cubic perovskite TiPbO3 was studied in DFT (PBEsol), where its volume equals 12.0 Å³ per atom. In the lab, TiPbO3 (P4mm) shows a volume of 12.66 Å³/atom (90 K, diffraction).

B2 AuLu was studied in WC, where its density of states within about 0.2 eV of the Fermi level equals 0.477 states/eV per atom and its mean Fermi velocity equals 7.282 10⁵ m/s.

WTiNb2O8 (No. 8) (+1.5% uniaxial strain along [001]) was studied in SevenNet-0 (machine-learned potential), where its volume equals 14.1 Å³ per atom.

Within DFT-LDA, PtSSe (C2/m) (-2.4% biaxial strain in the (001) plane, other dimensions held) (remark: doubtful) is found to have a density of states within about 0.2 eV of the Fermi level of 0.197 states/eV per atom.

Within DFT-LDA, a nanosheet of HgSnSeTe (remark: doubtful) is found to have an ionization potential of 4.67 eV.

Within PET-OMat-S (machine-learned potential), AgTiGe (No. 139) is found to have a bulk modulus of 109 GPa.

A nanosheet of GaS (+1% uniaxial strain in its plane, at right angles to a shortest lattice vector, other dimensions held) was studied in RPBE, where its computed band gap equals 2.24 eV.

Within rigid-ion Morse (force field), cubic BaZrO3 (Pm-3m) (+2% biaxial strain in the (111) plane) is found to have an energy relative to the unstrained cell of 10.97 meV/atom and a mean in-plane stress, positive in tension of 5.824 GPa.

Ni4GeSi (P-6m2) was studied in r2SCAN meta-GGA, where its lattice constant a equals 3.925 Å, its lattice constant c equals 4.988 Å, its density equals 8.371 g/cm³ and its mean distance to the nearest neighbour equals 2.327 Å.

Zn2SSe (P3m1) was studied in DFT (PBEsol), where its formation energy equals -0.73 eV per atom.

monoclinic Nb6C5 (C2/m) (-1.2% biaxial strain in the (001) plane) was studied in SevenNet-l3i5 (machine-learned potential), where its energy relative to the unstrained cell equals 4.044 meV/atom and its mean in-plane stress, positive in tension equals -4.364 GPa.

BiNaS2 (No. 166) (+1.5% biaxial strain in the (0001) plane) was studied in DFT (PBE), where its volume equals 24.9 Å³ per atom.

Within LAK, Sn2PbSi (Pmm2) (+1.5% biaxial strain in the (001) plane) (remark: doubtful) is found to have a density of states within about 0.2 eV of the Fermi level of 0.086 states/eV per atom.

In4P3Sb (Amm2) (+2.4% uniaxial strain along [010]) was studied in GFN1-xTB (tight binding), where its energy relative to the unstrained cell equals 2.733 meV/atom and its uniaxial stress, positive in tension equals 1.305 GPa.

TiCrCN (No. 160) was studied in PET-OMat-S (machine-learned potential), where its shear modulus (Hill average) equals 103.5 GPa, its Young's modulus (Hill average) equals 268.1 GPa, its elastic constant C11 equals 375.9 GPa, its elastic constant C12 equals 148.8 GPa, its elastic constant C13 equals 125.5 GPa and its elastic constant C33 equals 405.7 GPa.

In2LuScO6 (No. 164) (at 5 GPa) was studied in DFT (PBEsol), where its computed band gap equals 2.11 eV.